First-principles data

| Crystal | Space group | Case | Theory | Calculated energy gap [eV] | observed |
|---|---|---|---|---|---|
| TaNbC2(11-20) surface | R3m | 4.6 Å thick film | r²SCAN+SOC | 0.0 | - |
| Cd2ZnSeTe2 | Cm | - | HSE03 | 1.4 | - |
| TiV4Cr(010) surface | C2/m | 4.1 Å thick film | HSE06 | 0.0 | - |
| RhIn4(001) surface | P4/mmm | 12.0 Å thick film | r2SCAN | 0.0 | - |
| TiRhCoZn(110) surface | F-43m | 6.2 Å thick film | HSE06 | 0.0 | - |
| LaZrNbN3(100) surface | P21/m | 11.2 Å thick film | PBEsol | 0.0 | - |
| Ti2NbMo3(010) surface | Amm2 | 8.7 Å thick film | HSE06 | 0.0 | - |
| K2PbMoWO8 | R3m | - | r2SCAN | 3.9 | - |
| MgHg3SeTe3 | R3m | - | HSE06 | 0.2 | - |
| La2Y2Zn3Ga | R3m | - | PBEsol | 0.0 | - |
| SnTiO3 | P21/m | - | optB86b-vdW | 2.3 | SnTiO3 (R-3): band gap = 1.82 eV (powder, diffuse reflectance) |
| CaMnFeGe2 | I-4m2 | (100) surface, 5.8 Å film | HSE06 | 0.0 | - |
| FeCoNi | - | (001) surface slab, ~11 Å thick, indexed on the ordered crystal's axes, outermost Fe replaced by Cu | HSE06 | 0.0 | - |
| NaAgF2(100) surface | C2/m | 8.2 Å thick film | HSE06 | 3.7 | - |
| Ba2AuO2I | R-3m | - | sX-LDA | 3.5 | - |
| Ca3Al2O6 | I4/mmm | - | PBEsol | 2.6 | - |